Calculated properties

r2SCAN+rVV10 predicts that TiBa<sub>2</sub>S<sub>4</sub> (Pnma) (remark: without LO-TO splitting) has a highest zone-center phonon of 494 cm-1.
When KSeCN (P21/c) is measured, the highest zone-centre phonon is 2074 cm⁻¹ (powder, Raman). r2SCAN+rVV10 gives KSeCN (potassium selenocyanate) (Pbcm) (remark: without LO-TO splitting) a highest zone-center phonon of 2074 cm-1.
r2SCAN+rVV10 predicts that SnC<sub>2</sub>O<sub>4</sub> (tin(II) oxalate) (C2/c) (remark: without LO-TO splitting) has a highest zone-center phonon of 1653 cm-1.
r²SCAN gives Na<sub>2</sub>KPO<sub>4</sub> (I-42m) (remark: without LO-TO splitting) a highest zone-center phonon of 1003 cm-1.
r²SCAN gives GaBr<sub>2</sub>O<sub>6</sub>Cl (P2<sub>1</sub>) (remark: without LO-TO splitting) a highest zone-center phonon of 848 cm-1.
r²SCAN predicts that Pb2HoSbO6 (P21/c) (remark: without LO-TO splitting) has a highest zone-center phonon of 745 cm-1.
r²SCAN predicts that lithium zinc vanadate (#63) (remark: without LO-TO splitting) has a highest zone-center phonon of 876 cm-1.
r²SCAN gives Ba(N<sub>3</sub>)<sub>2</sub> (barium azide) (R-3m) (remark: without LO-TO splitting) a highest zone-center phonon of 2193 cm-1.
HSE predicts that Ta<sub>4</sub>Pb<sub>5</sub>O<sub>15</sub> (C2) (remark: without LO-TO splitting) has a highest zone-center phonon of 888 cm-1.
r²SCAN gives SrLa4Ti4O15 (P-3c1) (remark: without LO-TO splitting) a highest zone-center phonon of 784 cm-1.
r2SCAN+rVV10 predicts that Sb<sub>2</sub>S<sub>3</sub> (antimony trisulfide) (P2<sub>1</sub>/m) (remark: without LO-TO splitting) has a highest zone-center phonon of 350 cm-1.
r²SCAN gives cryolite-type Na3LuF6 (P21/c) (remark: without LO-TO splitting) a highest zone-center phonon of 492 cm-1.